With DFT-PBEsol, we obtain for K3Cl2Br (P-3m1) a formation energy of -1.94 eV per atom.
With hybrid DFT (HSE06), we obtain for Sr3Al (P4/mmm) a calculated band gap of 0.00 eV.
With DFT (r2SCAN), we obtain for Cd4Mg2SeTe5 (Cm) a formation energy of -0.77 eV per atom.
With HSE03, we obtain for Sc2Pd2Pb (P4/mbm) ((110)-plane biaxial strain: +3%) a calculated band gap of 0.00 eV.
With PET-OMat-S (machine-learned potential), we obtain for MgIn2Se4 (P-42m) a volume of 29.6 Å³ per atom.
Calculations on ZnSiSe (P3m1) with OFR2 yield a volume of 18.0 Å³ per atom.
With SCAN, we obtain for PtCu3Al6 (P3m1) (remark: doubtful: it includes the strain energy of another functional's geometry) a formation energy of -0.54 eV per atom.
Calculations on Rh (R-3m) (at 3 GPa) with MACE-MPA-0 (machine-learned potential) yield a volume of 14.0 Å³ per atom. Measurements on Rh (Fm-3m) at ambient pressure find a volume of 13.75 Å³/atom (diffraction).
With PET-OMat-S (machine-learned potential), we obtain for YHf4Mn5 (P4/mmm) a volume of 16.6 Å³ per atom.
Calculations on CrNi2Al (Pm-3m) with DFT-PBEsol (remark: not the ground state) yield a net magnetic moment of 0.70 μB per atom.
Calculations on CO (Pnma) (P = 0.5 GPa) with rev-vdW-DF2 yield an onset of strong absorption (10 per μm) of 5.477 eV, a reflectance at 589 nm of 4.087 %, a refractive index at 589 nm of 1.507, an extinction coefficient at 589 nm of 0.000, a refractive index at 193 nm of 1.908 and an extinction coefficient at 193 nm of 0.772. In the lab, CO (P213) shows a refractive index of 1.3 (film, at 632.8 nm, 20 K, laser interferometry).
Calculations on C14H14N4O4 (P-1) ((001)-plane biaxial strain: +1.5%) with r2SCAN+rVV10 yield a volume of 9.1 Å³ per atom. As measured, unstrained C14H14N4O4 (P-1) has a volume of 9.93 Å³/atom (298 K, diffraction).
Calculations on YAlTa2O8 (P2) with DFT-PBEsol yield a volume of 11.4 Å³ per atom.
With DFT-PBEsol, we obtain for GeSn4S2Te3 (I4/mmm) a lowest optical phonon at the zone centre (negative if imaginary) of -90.28 cm⁻¹.
Calculations on Fe4Co3Mn (Pmmm) with PET-OMat-S (machine-learned potential) yield a bulk modulus of 86 GPa.
Calculations on ZrNbSi2Bi2 (P4mm) (-2.4% strain applied along the [001] axis) with DFT-PBEsol yield a volume of 19.8 Å³ per atom.
Calculations on Na2BeGeP2 (P3m1) (keeping the Na2BeGeAs2 lattice) with AK13 yield an onset of strong absorption (10 per μm) of 2.857 eV, a reflectance at 589 nm of 22.37 %, a refractive index at 589 nm of 2.795, an extinction coefficient at 589 nm of 0.000, a refractive index at 193 nm of 1.664 and an extinction coefficient at 193 nm of 1.702.
Calculations on high-temperature La2WO6 ((001)-plane biaxial strain: -0.75%) with DFT (r2SCAN) yield a volume of 15.0 Å³ per atom. In experiments on unstrained La2WO6 (Pmn21), the volume is 15.04 Å³/atom (298 K, diffraction).
Calculations on 1T-HfTe2 ((0001)-plane biaxial strain: -3.6%) with r2SCAN+D3(BJ) yield a density of states within about 0.2 eV of the Fermi level of 0.259 states/eV per atom, a mean Fermi velocity of 5.313 10⁵ m/s, an energy relative to the unstrained cell of 25.47 meV/atom and a mean in-plane stress, positive in tension of -3.685 GPa.
Calculations on Fe5Pb (Cmmm) with DFT-PBEsol yield a formation energy of 0.32 eV per atom.
Calculations on TiTaCo3Ag (R3m) with PET-OMat-S (machine-learned potential) yield a volume of 13.9 Å³ per atom.
Calculations on LaInS2 (R-3m) (+3% biaxial strain in the (0001) plane) with PET-OMat-S (machine-learned potential) yield an energy relative to the unstrained cell of 11.02 meV/atom and a mean in-plane stress, positive in tension of 1.987 GPa.
Calculations on InAl7N2As6 (Pmm2) with DFT-PBEsol yield a formation energy of -0.36 eV per atom.
Calculations on C14H24Si2 (C2/m) with HISS (remark: doubtful) yield a mean electron effective mass of 2.20 electron masses.